hexagonal MgGaB$_4$ in P6/mmm, #191
functional: DFT-LDA
D(E) averaged from about 0.2 eV below to about 0.2 eV above E$_F$: 0.156 states/eV per atom

cubic Ca$_3$ZnO in Pm$\bar{3}$m, #221, ε$_{biax}$ = +1% in the (110) plane
functional: HISS
D(E) averaged from about 0.2 eV below to about 0.2 eV above E$_F$: 0.408 states/eV per atom
energy relative to the unstrained structure: 1.246 meV per atom
average of the two in-plane principal stresses (tension taken as positive): 0.968 GPa

tetragonal Al$_2$LaSi$_2$ in P4/mmm, #123
functional: DFT (r2SCAN)
remark: doubtful
D(E) averaged from about 0.2 eV below to about 0.2 eV above E$_F$: 0.433 states/eV per atom

trigonal Ta$_5$NbC$_3$ in P31m, #157, lattice fixed to that of Hf$_5$NbC$_3$
functional: DFT (PBEsol)
D(E) averaged from about 0.2 eV below to about 0.2 eV above E$_F$: 0.291 states/eV per atom

trigonal RuNb$_3$C$_2$N$_2$ in P3m1, #156
functional: r2SCAN+rVV10
D(E) averaged from about 0.2 eV below to about 0.2 eV above E$_F$: 0.433 states/eV per atom

TaRhCoCd in I-4m2
functional: DFT (r2SCAN)
D(E) averaged from about 0.2 eV below to about 0.2 eV above E$_F$: 0.397 states/eV per atom
Fermi-surface average of v$_F$: 4.868 10⁵ m/s

tetragonal ZrNbNi$_2$Si$_4$ in P4mm, #99
functional: revTPSS
D(E) averaged from about 0.2 eV below to about 0.2 eV above E$_F$: 0.704 states/eV per atom

trigonal YSc$_2$S$_3$ in P$\bar{3}$m1, #164
functional: mTASK
D(E) averaged from about 0.2 eV below to about 0.2 eV above E$_F$: 0.448 states/eV per atom

tetragonal CuSn$_3$O$_4$ in I4mm, #107
functional: DFT (r2SCAN)
remark: not the ground state
D(E) averaged from about 0.2 eV below to about 0.2 eV above E$_F$: 0.198 states/eV per atom
spin polarization near E$_F$: -35.79 %
largest atomic spin magnetic moment: 0.630 μB

Cs2KTiF6 in Fm-3m, -2.25% biaxial strain in the (111) plane
functional: rSCAN
remark: doubtful: the cells may be in different spin or electronic states, so their differences needn't come from the stated change
D(E) averaged from about 0.2 eV below to about 0.2 eV above E$_F$: 0.558 states/eV per atom

LaYSbBi in R3m, -1% uniaxial strain along [11-20]
functional: DFT (PBEsol)
D(E) averaged from about 0.2 eV below to about 0.2 eV above E$_F$: 0.165 states/eV per atom
Fermi-surface average of v$_F$: 6.088 10⁵ m/s
energy relative to the unstrained structure: 0.580 meV per atom
uniaxial stress σ (positive in tension): -0.598 GPa

orthorhombic Zr$_2$Pt$_3$Pd$_3$ in Pmmm, #47
functional: DFT (r2SCAN)
D(E) averaged from about 0.2 eV below to about 0.2 eV above E$_F$: 0.173 states/eV per atom

rhombohedral Zr$_4$MoN$_5$ in R$\bar{3}$m, #166
functional: rMS-RPBEl
D(E) averaged from about 0.2 eV below to about 0.2 eV above E$_F$: 0.451 states/eV per atom

hexagonal TaVGe in P$\bar{6}$2m, #189
functional: DFT (r2SCAN)
D(E) averaged from about 0.2 eV below to about 0.2 eV above E$_F$: 0.234 states/eV per atom
spin polarization near E$_F$: -26.17 %
largest atomic spin magnetic moment: 1.342 μB

MoRh2Pt in Pmm2
functional: DFT-LDA
D(E) averaged from about 0.2 eV below to about 0.2 eV above E$_F$: 1.016 states/eV per atom
Fermi-surface average of v$_F$: 3.602 10⁵ m/s

rhombohedral Mn$_2$NiMoO$_6$ in R3, #146
functional: SOGGA11
D(E) averaged from about 0.2 eV below to about 0.2 eV above E$_F$: 0.513 states/eV per atom
spin polarization near E$_F$: -61.09 %
largest atomic spin magnetic moment: 4.027 μB

orthorhombic TiMoCr$_2$N$_4$ in Pmm2, #25, at p = 4.5 GPa
functional: DFT (r2SCAN)
D(E) averaged from about 0.2 eV below to about 0.2 eV above E$_F$: 0.350 states/eV per atom
spin polarization near E$_F$: 21.53 %
largest atomic spin magnetic moment: 2.810 μB

trigonal Sn$_2$Ge$_3$C in P3m1, #156
functional: BLYP
D(E) averaged from about 0.2 eV below to about 0.2 eV above E$_F$: 0.106 states/eV per atom

TaMoIr2Co4 in Cmmm
functional: DFT (PBEsol)
D(E) averaged from about 0.2 eV below to about 0.2 eV above E$_F$: 0.815 states/eV per atom
spin polarization near E$_F$: 3.07 %
largest atomic spin magnetic moment: 0.046 μB

tetragonal ScCr$_2$Ge$_2$ in I4/mmm, #139
functional: DFT-LDA
D(E) averaged from about 0.2 eV below to about 0.2 eV above E$_F$: 0.516 states/eV per atom
largest atomic spin magnetic moment: 2.774 μB

cubic MnGe in P2$_1$3, #198, ++−− spin pattern
functional: DFT (PBEsol)
D(E) averaged from about 0.2 eV below to about 0.2 eV above E$_F$: 1.123 states/eV per atom
largest atomic spin magnetic moment: 1.142 μB
E − E(FM start): 73.94 meV per Mn atom
expt.: MnGe (B20 cubic, P213): ordered moment = 1.83 μB (for Mn, 10 K, neutron powder diffraction)

tetragonal HfTiGe in P4/nmm, #129, lattice fixed to that of HfTiSi
functional: DFT (PBEsol)
D(E) averaged from about 0.2 eV below to about 0.2 eV above E$_F$: 0.771 states/eV per atom

orthorhombic BaIr$_2$Ga$_5$ in Immm, #71, shear strain of +4.5% between the [001] and [100] directions
functional: hybrid DFT (HSE06)
D(E) averaged from about 0.2 eV below to about 0.2 eV above E$_F$: 0.356 states/eV per atom

Y2ReRu2 in Immm
functional: HSE12
D(E) averaged from about 0.2 eV below to about 0.2 eV above E$_F$: 0.308 states/eV per atom